Cu3BaO4 [Cmmm], +0.75% uniaxial strain along [001] by r2SCAN -> volume per atom 15 Å³ per atom [expt.: unstrained Cu3BaO4 (Cmmm): volume = 14.80 Å³/atom (diffraction)]
Nb7Ta2 [C2/m], at 6 GPa by r2SCAN+rVV10 -> volume per atom 17 Å³ per atom
Pb3Au2 [P63/mmc], +0.5% biaxial strain in the (0001) plane by PBEsol -> volume per atom 26 Å³ per atom
Ba3Hf2O7 [I4/mmm] by r2SCAN (remark: doubtful) -> hole effective mass m_h* harmonically averaged over directions 1.457 m_0
rock-salt LaSb by r2SCAN-L -> near-Fermi-level density of states (DOS, window half-width ≈ 0.2 eV) 0.078 states/eV per atom
Pt3Co [P4/mmm] by WC -> magnetic moment 0.7 μB/atom [expt.: Co0.25Pt0.75 (Pm-3m): saturation moment per atom = 0.61 μB]
PdTeO3 [P21/m], +2% biaxial strain in the (001) plane, other dimensions held by GW (G₀W₀@r2SCAN) -> strong-absorption onset (α = 10 μm⁻¹) 3.125 eV, reflectance at 589 nm 17.04 %, optical constant n at 589 nm 2.406, optical extinction coefficient at a wavelength of 589 nm 0.000, optical constant n at 193 nm 2.164, optical extinction coefficient at a wavelength of 193 nm 1.089
cubic perovskite SrFeO3 [Pm-3m], +2% biaxial strain in the (111) plane, other dimensions held by r2SCAN -> magnetic moment 0.8 μB/atom [expt.: unstrained SrFeO3 (Pm-3m): saturation moment per atom = 0.7 μB (in a saturating field, 4 K, pulsed-field magnetization along [111])]
CsRb3P2Cl10 [Pmm2] by PBEsol -> calculated band gap 2.8 eV
ordered In0.5Al0.5P0.5Sb0.5 [P3m1] by r2SCAN -> volume per atom 27 Å³ per atom
As4Se5 [P21/m] by PET-OMat-S+D3(BJ) (machine-learned potential) (remark: without LO-TO splitting) -> highest phonon wavenumber at q = 0 (without LO–TO splitting) 248 cm-1
ordered Zr0.75Ti0.25O2 [P-43m], +2.4% biaxial strain in the (001) plane by LDA+U -> calculated smallest direct gap 3.481 eV
Cu4Ag3Pt [Pmm2] by PET-OMat-S (machine-learned potential) -> volume per atom 15 Å³ per atom
NbCuO3 [C2/m], +4.5% uniaxial strain along [100] by r2SCAN -> E_strained − E_unstrained 6.030 meV/atom, σ (uniaxial, tension positive) 3.464 GPa
InHf3O [Cmcm], -3% biaxial strain in the (001) plane by PBEsol -> volume per atom 17 Å³ per atom
Nb2Os3Sn2 [R3m] by PET-OMat-S (machine-learned potential) (remark: without LO-TO splitting) -> highest phonon wavenumber at q = 0 (without LO–TO splitting) 219 cm-1